We ran BLYP on L12 ZrRh3 (Pm-3m) and found that its P-wave velocity is 5.50 km s⁻¹, its shear wave velocity is 3.01 km s⁻¹ and its θD is 393 K. In experiments on ZrRh3 (Pm-3m), the Debye temperature is 436 K (calorimetric).
We ran DFT (r2SCAN) on tetragonal AgGaS₂ (based on the r²SCAN-rVV10 crystal structure) and found that its electronic part of the relative permittivity (εel) is 6.27. Experiment gives it an electronic permittivity of 5.7 (chalcopyrite).
When Ca₃LiO₆Os (R3̄c) is calculated with optB88-vdW (remark: in its own antiferromagnetic order), the net magnetization is 0.00 μB/atom.
We ran revPBE on Co₂MnSn (Fm3̄m) and found that its unit-cell edge length a is 6.027 Å. Experiment gives Co2MnSn (Fm-3m) a = 6 Å (L2_1 full Heusler).
When B1 MgS is calculated with r²SCAN+D3 (remark: without LO-TO splitting), the highest Γ-point phonon frequency is 250 cm^-1. As measured, it has a highest zone-centre phonon of 240 cm⁻¹ (infrared spectroscopy).
We ran PBE+D3 on cubic perovskite KNbO₃ and found that its second-order elastic constant C33 is 402 GPa, its second-order elastic constant C44 is 93.9 GPa and its second-order elastic constant C66 is 93.9 GPa. In experiments on KNbO3 (Pm-3m), the C44 is 90 GPa (cubic, high-temperature cubic phase).
We ran BLYP on cubic double perovskite Ba₂O₆WZn and found that its volume per atom is 14.3 Å3/atom. As measured, it has a volume of 13.37 Å³/atom (diffraction).
We ran revTPSS on cubic perovskite CaCl₃Cs (Pm3̄m) and found that its unit-cell edge length a is 5.434 Å. In experiments on it, a = 5.399 Å (cubic perovskite, 260 K, neutron powder diffraction).
When CsO₃V (Pbcm) is calculated with vdW-DF3-opt2, the volume per atom is 18.9 Å3/atom. As measured, it has a volume of 19.11 Å³/atom (diffraction).
We ran SCAN on orthorhombic CaO₃Sn and found that its volume per atom is 12.3 Å3/atom. When it is measured, the volume is 12.42 Å³/atom (diffraction).
When O₇Re₂ (P2₁2₁2₁) is calculated with rev-vdW-DF2, the ΔHf is -1.62 eV/atom. In experiments on it, the formation enthalpy is -1230 kJ/mol.
When K3CdB5O10 (P21/c) (on the r2SCAN structure) is calculated with hybrid DFT (HSE06), the calculated VBM–CBM gap is 5.66 eV.
We ran r²SCAN+rVV10 on CsLu₇Se₁₁ (Cmce) and found that its volume per atom is 27.9 Å3/atom. When it is measured, the volume is 28.19 Å³/atom (293 K, diffraction).
We ran B3LYP on LaO₄P (P2₁/c) and found that its calculated VBM–CBM gap is 7.50 eV. Measurements on it find an optical gap of 8.0 eV (host exciton creation energy near 10 K).
When CuHgO₆Se₂ (P2₁/c) is calculated with optB88-vdW, the unit-cell edge length a is 7.681 Å, the unit-cell parameter b is 10.467 Å, the c-axis lattice parameter is 7.441 Å and the unit cell parameter beta is 94.22 degrees.
We ran GLLB-SC on 2H-AlN (at the r2SCAN geometry) and found that its calculated VBM–CBM gap is 6.52 eV. When AlN (P63mc) is measured, the band gap is 6.0 eV (wurtzite, 300 K).
We ran HSE06+D3 on BaO₉Te₄ (C2/c) and found that its static εr is 17.6. In the lab, BaO9Te4 (phase not stated) shows a static permittivity of 17.5 (ceramic, microwave frequency (GHz)).
We ran r²SCAN+rVV10, corrected for spin-orbit coupling on Ba₃Se₉Ta₂ (P2₁/c) and found that its calculated direct band gap is 1.48 eV. As measured, it has a band gap of 1.6 eV (monoclinic Ba3TM2Se9 type, powder, 298 K, UV-vis diffuse reflectance).
When Sr (Fm-3m) is calculated with DFT (LDA), the P-wave velocity is 2.89 km s⁻¹, the shear wave velocity is 1.65 km s⁻¹ and the θD is 138 K. When it is measured, the longitudinal speed of sound is 2.7 km/s, the transverse speed of sound is 1520 m/s and the Debye temperature is 148 K (fcc).
We ran hybrid DFT (HSE06) on PbCuAsS3 (Pmn21) (on the r2SCAN structure) and found that its calculated VBM–CBM gap is 1.72 eV. Measurements on it find a band gap of 1.33 eV (295 K).
When spinel CdIn₂S₄ is calculated with hybrid DFT (HSE06), the electronic part of the relative permittivity (εel) is 6.08. Experiment gives it an electronic permittivity of 6.5.
When Cs2CdSn3Se8 (P212121) is calculated with DFT (LDA), the volume per atom is 30.7 Å3/atom. In experiments on Cs2CdSn3Se8 (P212121), the volume is 33.44 Å³/atom (293 K, diffraction).
We ran r²SCAN0 on ClTl (Pm3̄m) (remark: without LO-TO splitting) and found that its highest Γ-point phonon frequency is 43 cm^-1. As measured, it has a zone-centre TO phonon of 63 cm⁻¹ (infrared reflectivity oscillator fit).
We ran PBE+D3 on YbAgGe (P-62m) and found that its net magnetization is 0.00 μB/atom.
When ordered Ba₀.₅Sr₀.₅TiO₃ (Fm3̄m) is calculated with hybrid DFT (HSE06), the volume per atom is 12.2 Å3/atom.
We ran hybrid DFT (HSE06) on Ge₃NiY (Cmmm) and found that its volume per atom is 17.8 Å3/atom.
We ran r²SCAN+D3 on defect stannite HgIn₂Te₄ and found that its static εr is 14.3. Experimentally, it has a static permittivity of 11.06 (defect stannite, single crystal, in the basal plane, 300 K, infrared reflectivity).
When Ca2MgSi2O7 (P-421m) is calculated with LAK, the K0 is 101 GPa. In experiments on it, the bulk modulus is 93.5 GPa (powder, synchrotron X-ray diffraction).
When rutile-type F₂Mn is calculated with r²SCAN+D3 (remark: D3 may have made this false; with HSE06's ε∞), the frequency of the highest optical mode at Γ with LO–TO splitting is 513 cm^-1.
We ran revPBE on half-Heusler ZrCoSb (F-43m) and found that its calculated VBM–CBM gap is 1.06 eV.
When Cl₄Ti (P2₁/c) is calculated with MACE-MPA-0 (a learned potential that was trained on PBE), at its own relaxed structure and not DFT's, the volume per atom is 50.1 Å3/atom. Experimentally, Cl4Ti (P21/c) has a volume of 29.62 Å³/atom (150 K, diffraction).
We ran r²SCANh on cubic F₃Sc and found that its static εr is 7.0.